DFT results

| formula | symmetry | system | functional | result | measured |
|---|---|---|---|---|---|
| HfTi2V2N5 | R-3m | -1.6% uniaxial strain along [0001] | DFT-r2SCAN | density of states N(E) averaged over approximately E_F ± 0.2 eV 0.488 states/eV per atom; strain energy 2.966 meV/atom; σ_uniaxial (tensile > 0) -6.167 GPa | - |
| tetragonal Zr2BaPbO6 | P4/mmm | +2% uniaxial strain along [100] | DFT-r2SCAN | computed energy band gap 3.73 eV | - |
| trigonal Cd5MgSe3Te3 | P3m1 | - | PET-OMAD-S (machine-learned potential) | lowest optical phonon frequency at Γ (imaginary shown as negative) 17.59 1/cm | - |
| SnC | P3m1 | - | PET-OMat-S (machine-learned potential) | atomic volume 16.4 Å3/atom | - |
| B11 TiAg | P4/nmm | - | AM05 | density of states N(E) averaged over approximately E_F ± 0.2 eV 0.597 states/eV per atom; ⟨v_F⟩ 3.784 10⁵ m/s | - |
| orthorhombic VNa3As2 | Ibam | - | DFT-PBE | formation energy -0.40 eV/atom | - |
| monoclinic TiZrHf2N4 | P2/m | -1% biaxial strain in the (001) plane | DFT-PBEsol | a-axis lattice constant 5.398 Å; cell parameter along the b axis 3.126 Å; length of lattice vector c 5.492 Å; mass per unit volume 10.48 g/cc; mean nearest-neighbour distance 2.207 Å; shortest Hf–X distance (X in the first shell) 2.203 Å | - |
| GeSi2P4 | P21/m | -1.2% biaxial strain in the (100) plane | PET-OMat-S (machine-learned potential) | atomic volume 22.3 Å3/atom | - |
| tetragonal Co3Fe13 | P4/mmm | +3% biaxial strain in the (001) plane | DFT-r2SCAN | density of states N(E) averaged over approximately E_F ± 0.4 eV 0.532 states/eV per atom; spin polarization near E_F -50.88 %; largest local magnetic moment (spin contribution) 2.807 μ_B; strain energy 14.54 meV/atom; average of the two in-plane principal stresses (tension taken as positive) 7.009 GPa | - |
| hexagonal VCsBr3 | P63/mmc | spins ferromagnetic | DFT-r2SCAN | largest local magnetic moment (spin contribution) 2.643 μ_B | VCsBr3 (P63/mmc): ordered moment 1.87 μB (for V, at a low temperature, by neutron scattering) |
| monoclinic Ni7IrSi8 | Cm | +3% biaxial strain in the (001) plane | DFT-PBEsol | first-shell Ir bond distance (max.) 2.785 Å; strain along the (001) plane normal -3.101 % | - |
| ZrTiGe2 | P4/mmm | - | vdW-DF-cx | bulk modulus B_0 114 GPa | - |